Simulation summary

| formula | symmetry | system | observed | method | remark | result |
|---|---|---|---|---|---|---|
| pyrochlore yttrium dititanate | - | - | formation enthalpy = -3874 kJ/mol (298 K) | rVV10 | - | ΔEf -3.57 eV/atom |
| osmium digermanide (OsGe2) | No. 12 | - | - | optB88-vdW | - | atomic volume 16.2 A^3/atom |
| barium vanadium oxide (BaV6O11) | No. 194 | - | - | r²SCAN | - | unit-cell edge length a 5.803 angstrom; unit cell dimension c 13.226 angstrom |
| B2 TiCo | - | - | - | vdW-DF2 | - | magnetic moment per atom 0.45 μ_B/atom |
| Nb5Ga3 | I4/mcm | - | volume = 16.78 Å³/atom (diffraction) | BEEF-vdW | - | atomic volume 17.1 A^3/atom |
| scheelite YLF | - | - | - | PBEsol, harmonic, on the crystal relaxed again in that | - | NAC-corrected ω_max at Γ 570 cm^-1 |
| rock-salt LaN | Fm-3m | - | formation enthalpy = -301.5 kJ/mol, or -1.562 eV/atom (298 K) | r²SCANh | - | ΔEf -1.54 eV/atom |
| claudetite I (arsenic trioxide) | - | - | volume = 16.25 Å³/atom (100 K, diffraction) | HSEsol | - | atomic volume 15.8 A^3/atom |
| scheelite-type barium tungstate | - | - | formation enthalpy = -402 kcal/mol, or -2.91 eV/atom (298 K) | HSE06+D3 | - | ΔEf -2.68 eV/atom |
| Na2CdGe2S6 | No. 9 | - | volume = 23.93 Å³/atom (293 K, diffraction) | rev-vdW-DF2 | - | atomic volume 24.1 A^3/atom |
| neodymium hexaboride (NdB6) | No. 221 | - | volume = 10.05 Å³/atom (diffraction) | r²SCAN+D3 | - | atomic volume 9.9 A^3/atom |
| InPS4 | No. 82 | - | a = 5.6 Å (tetragonal) | rev-vdW-DF2 | - | unit-cell edge length a 5.645 angstrom; unit cell dimension c 9.114 angstrom |
| yttrium scandium aluminum garnet (Y3Sc2Al3O12) | No. 230 | - | volume = 11.55 Å³/atom (diffraction) | vdW-DF3-opt2 | - | atomic volume 11.7 A^3/atom |
| B1 barium selenide | - | - | zone-centre TO phonon = 100 cm⁻¹ | HSE06 | - | Γ-point TO mode frequency 105 cm^-1 |
| calcite-type iron carbonate | - | - | - | GGA-PBEsol | - | calculated smallest valence-to-conduction band separation at the same k-point 0.10 eV |
| Ca3Ga3TaSi2O14 | P321 | - | - | HSE06 | - | ΔEf -2.77 eV/atom |
| Heusler Ru2MnSi | - | - | - | GGA-PBEsol | - | ΔEf -0.45 eV/atom |
| sillenite-type Bi12GeO20 | - | single point on the r2SCAN geometry | band gap = 3.2 eV (single crystal) | HSE06 with spin-orbit coupling | - | calculated band gap 3.28 eV |
| 2H-SnS2 | P-3m1 | - | electronic permittivity = 5.7 (along c, infrared reflectivity) | PBE+D3 | - | ε_inf 8.12 |
| Ba2ZnSi2O7 | C2/c | - | - | r²SCAN | - | unit-cell edge length a 8.440 angstrom; b lattice parameter 10.740 angstrom; unit cell dimension c 8.448 angstrom; beta 111.07 degrees |
| Co3Al2Si3O12 | No. 230 | - | a = 11.46 Å (diffraction) | revPBE | - | unit-cell edge length a 11.642 angstrom |
| spinel mercury chromium sulfide | - | - | - | r²SCAN | - | atomic volume 19.6 A^3/atom |
| HoAu2 | I4/mmm | - | volume = 20.15 Å³/atom (diffraction) | rVV10 | - | atomic volume 21.5 A^3/atom |
| Pb4(BO3)2(SO4) | No. 14 | single point on the r2SCAN geometry | band gap = 4.03 eV (monoclinic) | G0W0 and the Bethe-Salpeter equation, for the lowest exciton, which may be dark or indirect | estimated for the indirect exciton, with the direct one at 4.64 eV | calculated optical band gap energy 4.51 eV |